DFT-PBE gives TiVZn6 [P4/mmm, no. 123] (uniaxial [110] strain of +1.5%) a density of states within about 0.2 eV of the Fermi level of 0.662 states/eV per atom, an energy relative to the unstrained cell of 1.343 meV/atom and a uniaxial stress, positive in tension of 1.899 GPa.
GFN1-xTB (tight binding) gives HfTi3N4 [C2/m] (-2.4% biaxial strain in the (100) plane) an energy relative to the unstrained cell of 12.62 meV/atom and a mean in-plane stress, positive in tension of -10.11 GPa.
DFT-PBE gives ErCo2Ge [Pnma, no. 62] an energy of formation of -0.4 eV per atom.
MACE-MPA-0 (machine-learned potential) predicts that CaSrNb2O6 [Pmm2, no. 25] has a lowest optical phonon at the zone centre (negative if imaginary) of 58.23 cm⁻¹.
DFT-PBE predicts that BaTiSe2H2 [Pmm2, no. 25] has a lattice constant a of 3.700 Å, a lattice constant b of 3.881 Å, a lattice constant c of 7.183 Å, a density of 5.557 g/cm³ and a mean distance to the nearest neighbour of 2.254 Å.
DFT-PBE gives NbMo [Cmmm, no. 65] a volume of 17 Å³ per atom.
DFT-PBEsol gives Ni2InSb [P21, no. 4] (under 12 GPa) a lattice constant a of 4.825 Å, a lattice constant b of 4.932 Å, a lattice constant c of 4.954 Å, a density of 10.01 g/cm³, a mean distance to the nearest neighbour of 2.518 Å and a shortest distance from Sb to its first shell of neighbours of 2.483 Å.
When Sb (R-3m) is measured, the volume is 30.20 Å³/atom (diffraction). PET-OMAD-S (machine-learned potential) gives rhombohedral Sb [R-3m] a volume of 30 Å³ per atom.
Measurements on unstrained SiO2 (P1) find a volume of 14.74 Å³/atom (diffraction). DFT-PBEsol gives SiO2 [P1, no. 1] (ε_biax = +1% in the (001) plane) a volume of 17 Å³ per atom.
DFT-PBEsol gives YAlSe3 [P63/mmc] a lattice constant a of 4.264 Å, a lattice constant c of 15.96 Å, a density of 4.663 g/cm³ and a mean distance to the nearest neighbour of 2.574 Å.
PET-OMat-S (machine-learned potential) gives La2RhZn [P4/mmm, no. 123] a volume of 25 Å³ per atom.
When HfB2 (P6/mmm) at ambient pressure is measured, the volume is 9.90 Å³/atom (diffraction). PET-OMAD-S (machine-learned potential) predicts that AlB2-type HfB2 (under 12 GPa) has a volume of 9 Å³ per atom.